Computed values

At the PET-OMat-S (machine-learned potential) level, the aluminum tin telluride Al₂SnTe (space group I4̄2d, #122) shows an atomic volume of 31.1 Å³/atom.

According to r²SCAN, ordered Cd₀.₆Zn₀.₄Se₀.₈Te₀.₂ (space group Cm, #8) (at 4 GPa) has an atomic volume of 25.7 Å³/atom.

At the MACE-MPA-0 (machine-learned potential) level, the zirconium nickel silicide Zr₂NiSi₂ (space group Immm, #71) shows an atomic volume of 16.1 Å³/atom.

At the LAK level, the cesium potassium mercury selenide CsKHgSe₂ (space group I4̄m2, #119) shows an atomic volume of 35.9 Å³/atom.

At the GGA-PBEsol level, CsRbSbF₅ (space group Amm2, #38) ((100) biaxial strain, ε = -1.6%) shows an atomic volume of 20.0 Å³/atom.

At the AM05 level, A15 V₃Al shows an atomic volume of 13.4 Å³/atom.

At the N12 level, the magnesium yttrium oxide MgY₃O (space group Pm3̄m, #221) shows an atomic volume of 21.9 Å³/atom.

According to r²SCAN, the barium palladium arsenide BaPdAs₂ (space group Cmcm, #63) has an atomic volume of 23.6 Å³/atom.

At the r²SCAN level, intermetallic ZrCuInAl (space group Pmmm, #47) shows an atomic volume of 17.8 Å³/atom.

According to PET-OMat-S (machine-learned potential), the beryllium zinc sulfide BeZnS₂ (space group P4̄m2, #115) has an atomic volume of 17.2 Å³/atom.

At the PET-OMat-S (machine-learned potential) level, the strontium aluminum carbide SrAl₂C₂ (space group P3̄m1, #164) shows an atomic volume of 14.4 Å³/atom.

According to PET-MAD-S 1.6 (machine-learned potential), intermetallic Ti₅Mo (space group Cmmm, #65) has an atomic volume of 17.0 Å³/atom.

At the GGA-PBEsol level, LaAl (space group P63/mmc) shows an atomic volume of 25.2 Å³/atom.

According to PET-MAD-S 1.6 (machine-learned potential), Sr₆SeSTe₄ (space group C2/m, #12) has an atomic volume of 34.5 Å³/atom.

At the vdW-DF-C09 level, AsF₄ (space group P1, #1) (at 1.5 GPa) shows an atomic volume of 12.0 Å³/atom.

According to AM05, the potassium calcium cadmium antimonide K₂CaCdSb₂ (space group P4̄m2, #115) has an atomic volume of 34.3 Å³/atom.

According to HSE, intermetallic Ta₆Cd₃Ag (space group Amm2, #38) has an atomic volume of 18.8 Å³/atom.

According to MACE-MPA-0 (machine-learned potential), rutile SnO2 (space group P42/mnm) (-2% uniaxial strain along [001]) has an atomic volume of 12.5 Å³/atom. When unstrained SnO2 (P42/mnm) is measured, the volume is 11.92 Å³/atom (diffraction).

At the optB88-vdW level, SrZn2SiAs (space group I4mm) shows an atomic volume of 20.8 Å³/atom.

At the TPSS level, Al2GaAs3 (space group R3) shows an atomic volume of 23.3 Å³/atom.

At the PET-OMat-S (machine-learned potential) level, intermetallic Ta₃TiRh₄ (space group I4/mmm, #139) shows an atomic volume of 15.7 Å³/atom.

At the MACE-MPA-0 (machine-learned potential) level, intermetallic Mn₅Ni (space group P6̄2m, #189) shows an atomic volume of 11.1 Å³/atom.

At the r²SCAN level, intermetallic CaLa₃Al₈ (space group P3m1, #156) shows an atomic volume of 22.2 Å³/atom.

According to optB88-vdW, ordered HgTe₀.₇₅Se₀.₂₅ (space group P4̄3m, #215) has an atomic volume of 33.6 Å³/atom.

At the r²SCAN level, ordered Mg₀.₂₅Zn₀.₇₅S₀.₅Se₀.₅ (space group Pm, #6) shows an atomic volume of 22.0 Å³/atom.

At the GGA-PBEsol level, BaWAs3 (space group C2/m) (at 1.5 GPa) shows an atomic volume of 27.0 Å³/atom.

At the PET-OMAD-S (machine-learned potential) level, intermetallic Sc₂PdAu (space group P4/mmm, #123) shows an atomic volume of 18.1 Å³/atom.

At the PET-MAD-S 1.6 (machine-learned potential) level, the lanthanum aluminum oxide La₃AlO (space group Pm3̄m, #221) shows an atomic volume of 25.1 Å³/atom.

At the optB88-vdW level, inverse Heusler Fe₂NiSi shows an atomic volume of 11.2 Å³/atom.

At the HSE level, In₂GaBSb₂P₂ (space group Pmm2, #25) shows an atomic volume of 24.3 Å³/atom.

At the MACE-MPA-0+D3(BJ) (machine-learned potential) level, the magnesium cadmium zinc sulfide MgCd₂Zn₃S₆ (space group Cm, #8) shows an atomic volume of 21.8 Å³/atom.

At the SevenNet-0 (machine-learned potential) level, the sodium actinium scandium selenide Na₂AcScSe₄ (space group P2/m, #10) shows an atomic volume of 27.5 Å³/atom.